Calculated properties

## rhombohedral Y2HfB6 [R-3m, No. 166]
GGA-PBEsol results
crystallographic density Dx: 7.019 g cm⁻³
average nearest-neighbor distance ⟨dNN⟩: 2.085 Å
a: 5.587 Å
length of lattice vector c: 11.06 Å
mean Y–neighbor distance (12 nearest neighbors): 2.624 Å
mean Hf–neighbor distance (12 nearest neighbors): 2.613 Å

## trigonal AuAg5 [P-3m1, No. 164], Pd_{Ag} defect (site 2 of 3), 1/20 substitution
PET-OMat-S (machine-learned potential) results
energy of substitution: -0.3 eV

## trigonal Sc2InN3 [P-3m1, No. 164], Al_{In} defect, 1/6 substitution
PW91 results
calculated widest gap in the density of states around EF: 0.518 eV
calculated ε(lowest unoccupied) − ε(highest occupied): 0.518 eV

## tetragonal ordered Ga0.5Al0.5Sb [P-4m2, No. 115], (100) facet, 19.6 Å slab
HSE06@PBE results
CBM depth below vacuum: 3.8 eV

## trigonal ZrSiC2 [P3m1, No. 156]
r²SCAN results
a: 3.334 Å
length of lattice vector c: 11.09 Å

## rhombohedral InAlO3 [R32, No. 155], O_{i}^× defect, supercell of 40 atoms
GGA-PBE results
max. displacement of host atoms: 0.728 Å

## tetragonal Hf3ZrAu6In6 [I-42m, No. 121]
r²SCAN results
formation enthalpy: -0.3 eV/atom

## orthorhombic iron diantimonide (FeSb2) [Pnnm, No. 58]
WC results
remark: doubtful
N(E) within ~0.2 eV of EF: 0.451 states/eV per atom

## trigonal HfZr2N3 [P-3m1, No. 164], (10-10) facet, 11.1 Å slab
GGA-PBEsol results
WF: 3.8 eV

## monoclinic In2GaAlP4 [Cm, No. 8]
GLLB-SC results
calculated direct band gap: 1.866 eV

## SiSn [P3m1], (11-20) surface, 4.3 Å film, hydrogen-capped
GGA-PBE results
surface formation energy with respect to the bulk and H2 molecules: 0.148 J/m^2

## V2SnPtS4Se4, isolated sheet
GGA-PBE results
formation enthalpy: -0.5 eV/atom

## rhombohedral MgSnBi2 [R3m, No. 160], Mg_{Sn}^× defect, 28-atom cell, chemical potentials of the pure elements
PBE+D3(BJ) results
remark: doubtful: it includes the strain energy of another functional's geometry
formation energy: 0.3 eV

## trigonal HfZr2S5Se [P3m1, No. 156]
HSE results
calculated widest gap in the density of states around EF: 1.065 eV
calculated ε(lowest unoccupied) − ε(highest occupied): 1.065 eV

## cubic NbRu2Ti [Fm-3m, No. 225], (110) facet, 8.7 Å slab
SevenNet-0 (machine-learned potential) results
γ_surf: 1.3 J/m^2

## Ga3As2Sb [Imm2], (010) surface, 12.3 Å film
PW91 results
calculated Eg: 0.6 eV

## rhombohedral Pb4SnSe4Te [R3m, No. 160], (11-20) facet, 8.7 Å slab
WC results
ionization potential: 4.6 eV

## orthorhombic Fe2CoPd [Pmma, No. 51]
PET-OMat-S (machine-learned potential) results
Voigt–Reuss–Hill shear modulus: 53.62 GPa
Young's modulus (Voigt–Reuss–Hill average): 145.3 GPa
highest Gamma-point phonon wavenumber of the calculated cell: 298.5 cm-1
νH: 0.355
longitudinal acoustic velocity (polycrystalline average): 5.131 km s⁻¹
polycrystalline shear wave velocity: 2.436 km s⁻¹

## tetragonal ScBSe3 [I-4m2, No. 119], (100) facet, 5.4 Å slab
DFT-LDA results
calculated Eg: 0.0 eV

## hexagonal PdNi [P-6m2, No. 187], (11-20) facet, 4.1 Å slab
GGA-PBE results
average nearest-neighbor distance ⟨dNN⟩: 2.462 Å
film thickness t from the outermost nuclear positions: 2.744 Å
shortest interatomic distance: 2.260 Å

## rutile magnesium fluoride, (101) facet, 10.3 Å slab
LAK results
remark: doubtful: it includes the strain energy of another functional's geometry
γ_surf: 1.0 J/m^2

## orthorhombic CoCuSi2 [Pmn2_1, No. 31], (010) facet, 10.4 Å slab
GGA-PBE results
N(E) within ~0.2 eV of EF: 0.425 states/eV per atom

## rhombohedral PbAl2SnO6 [R3, No. 146], Va_{Al}^× defect (site 2 of 2), supercell of 40 atoms
r²SCAN results
mean radial shift ⟨Δr⟩ of the defect's first neighbours (negative if inward): 0.213 Å
max. displacement of host atoms: 0.547 Å

## rhombohedral germanium monoselenide, isolated sheet, 3-layer stack
vdW-DF-C09 results
remark: doubtful
ionization potential: 5.2 eV
measured: GeSe (orthorhombic (GeS-type, Pnma)): ionisation energy 5.47 eV (photoemission)

## PdSeS [Pca21], (100) surface, 11.5 Å film
HSE results
calculated Eg: 0.6 eV
measured: bulk PdSeS (alloy, Pbca): band gap 0.65 eV

## triclinic Si8CGe7 [P1, No. 1], Si_{Ge}^× defect (site 2 of 4), 32-atom cell, chemical potentials of the pure elements
r²SCAN results
formation energy: 0.0 eV

## B1 calcium selenide
GGA-PBEsol results
atomic volume: 25 Å³/atom

## ScN [R-3m], under +2% of biaxial strain in the (111) plane
GGA-PBE results
calculated ε(lowest unoccupied) − ε(highest occupied): 0.000 eV

## trigonal TiTaNbC3 [P3m1, No. 156]
r²SCAN results
formation enthalpy: -0.9 eV/atom

## monoclinic AlIn2GaTeSe3 [Cm, No. 8]
PBE+D3(BJ) results
mh* (harmonic average over directions): 0.210 m_e
Voigt–Reuss–Hill shear modulus: 16.55 GPa
Young's modulus (Voigt–Reuss–Hill average): 41.36 GPa
highest Gamma-point phonon wavenumber of the calculated cell: 352.6 cm-1
mixing energy relative to In3GaTeSe3 and Al3GaTeSe3 in the Cm structure: 12.04 meV/atom

## Mg3Zn2O5 [Immm], (010) surface, 6.4 Å film
GGA-PBE results
calculated Eg: 2.3 eV

## trigonal InGaSSe [P3m1, No. 156], isolated sheet, 3-layer stack
r2SCAN+D4 results
remark: doubtful
CBM depth below vacuum: 4.4 eV